DFT results

sphalerite ZnTe, [110] axis strained uniaxially by -1.5% by DFT-PBE (remark: without LO-TO splitting) → maximum zone-center phonon frequency (no LO-TO splitting) 171 cm^-1; vs experiment: unstrained ZnTe (zinc blende, F-43m): highest zone-centre phonon 177 cm⁻¹ (single crystal, 300 K, off-resonance Raman)
alpha-PbO2-type SnO2 by DFT (LDA) → ΔHf -2.05 eV/atom; vs experiment: SnO2 (rutile, P42/mnm): formation enthalpy -138.8 kcal/mol
TiVCN (space group No. 160), [0001] axis strained uniaxially by -1% by DFT (LDA) → volume per atom 8.8 Å³/atom
CuCd (space group Pm-3m) by optB88-vdW (remark: without LO-TO splitting) → maximum zone-center phonon frequency (no LO-TO splitting) 149 cm^-1
V2N (space group I41/amd) by PET-MAD-S 1.6 (machine-learned potential) → bulk modulus 242 GPa
CuPt-ordered Ga2PAs, [0001] axis strained uniaxially by +0.8% by DFT-PBE → volume per atom 22.4 Å³/atom
ZnSiN2 (space group No. 187) by r²SCAN+rVV10 → N(E) within ~0.2 eV of EF 0.253 states/eV per atom, average electron speed at the Fermi level 5.172 10⁵ m/s
Sn3TiO8 (space group No. 71), [100] axis strained uniaxially by -3% by rigid-ion Morse (force field) → volume per atom 11.4 Å³/atom
wurtzite HgTe (space group P63mc), on the lattice of CdTe by DFT-PBE → bulk modulus 37 GPa; vs experiment: unstrained HgTe (zincblende, F-43m): bulk modulus 43 GPa
GeBi2Te4, two-dimensional (2D) nanosheet, both in-plane lattice constants changed by -0.5% by DFT-PBEsol → strain-induced change in total energy 0.518 meV per atom, mean in-plane 2D stress (positive = tensile) -0.555 N/m
ZnSnO2 (space group No. 99) by LDA+U → theoretical Eg (direct) 1.762 eV
ZrVMo2 (space group P2/m) by DFT-PBEsol → theoretical energy gap 0.00 eV
Ga4P3As (space group Cm) by SCAN → mh* (harmonic average over directions) 0.183 mₑ
Cr2MgO4 (space group No. 36) by DFT-PBE → volume per atom 9.6 Å³/atom; vs experiment: Cr2MgO4 (Fd-3m): volume 10.33 Å³/atom (diffraction)
Ga2NP (space group No. 156) by WC → N(E) within ~0.2 eV of EF 0.085 states/eV per atom
NbTaCr2N2 (space group P4mm), on the lattice of NbWCr2N2 by RPBE (remark: doubtful: the average over energy may be far from the value at the Fermi level itself, and can even change the other way) → N(E) within ~0.2 eV of EF 0.354 states/eV per atom